DFT results

When Hf4BC3 in Pm-3m is calculated with r²SCAN, the incompressibility is 231 GPa.
When the Co-Cu-Ni compound Co2Cu2Ni3 in Cm is calculated with EAM (force field), the G_H is 73.63 GPa, the polycrystalline Young's modulus (Hill) is 192.4 GPa, the Poisson's ratio from the Hill-averaged bulk and shear moduli is 0.306, the isotropic aggregate V_P is 5.440 km s⁻¹, the shear sound speed (polycrystalline) is 2.875 km s⁻¹ and the Debye temperature from elastic constants is 427.5 K.
When Pt2NiCu3 in C2/m is calculated with GGA-PBEsol, the DOS within ~0.2 eV of E_F is 0.603 states/eV per atom, the G_H is 81.01 GPa, the polycrystalline Young's modulus (Hill) is 216.4 GPa, the Poisson's ratio from the Hill-averaged bulk and shear moduli is 0.336, the isotropic aggregate V_P is 4.818 km s⁻¹ and the shear sound speed (polycrystalline) is 2.396 km s⁻¹.
When Ti2PSb in P63/mmc is calculated with vdW-DF2, the DOS within ~0.2 eV of E_F is 0.494 states/eV per atom.
We ran SevenNet-l3i5 (machine-learned potential) on CeTeF in P63/mmc and found that its C44 is 32.15 GPa, its Poisson's ratio from the Hill-averaged bulk and shear moduli is 0.247, its isotropic aggregate V_P is 3.645 km s⁻¹, its shear sound speed (polycrystalline) is 2.114 km s⁻¹ and its Debye temperature from elastic constants is 246.7 K.
When C4H8N2O2Se in P-1 (-0.5% biaxial strain in the (010) plane) is calculated with r2SCAN+D3(BJ) (remark: doubtful), the harmonic mean of the directional hole effective masses is 3.393 mₑ.
When the U-Hg compound UHg2 in P6/mmm is calculated with HISS, the DOS within ~0.2 eV of E_F is 0.317 states/eV per atom, the electron spin polarization in an energy window around E_F is 5.09 % and the maximum atom-resolved spin moment is 2.810 μB.
We ran N12-SX on C6H3I2NO3 in P-1 and found that its calculated minimum direct band gap is 2.675 eV and its harmonic mean of the directional hole effective masses is 1.414 mₑ.
When ordered GaP0.5Sb0.5 in P3m1 is calculated with r2SCAN+SOC, the formation energy is -0.3 eV/atom.
We ran GGA-PBEsol on ordered Cd0.25Hg0.75S0.75Se0.25 in R3m and found that its DOS within ~0.2 eV of E_F is 0.422 states/eV per atom.
When UAsTe in P4/nmm is calculated with r2SCAN+SOC, the magnetization M is 0.8 μB per atom. As measured, UAsTe (I4/mmm) has a saturation moment per atom of 0.43 μB (magnetization).
When Sn3Ge2Si in P3m1 (+0.75% biaxial strain in the (0001) plane) is calculated with r²SCAN, the lattice parameter along the a axis is 4.330 Å, the lattice parameter c is 21.21 Å, the crystallographic density D_x is 5.106 g/cm³, the average nearest-neighbour interatomic distance is 2.604 Å, the shortest Ge nearest-neighbour distance is 2.404 Å and the longest Ge bond length in the first coordination shell is 2.668 Å.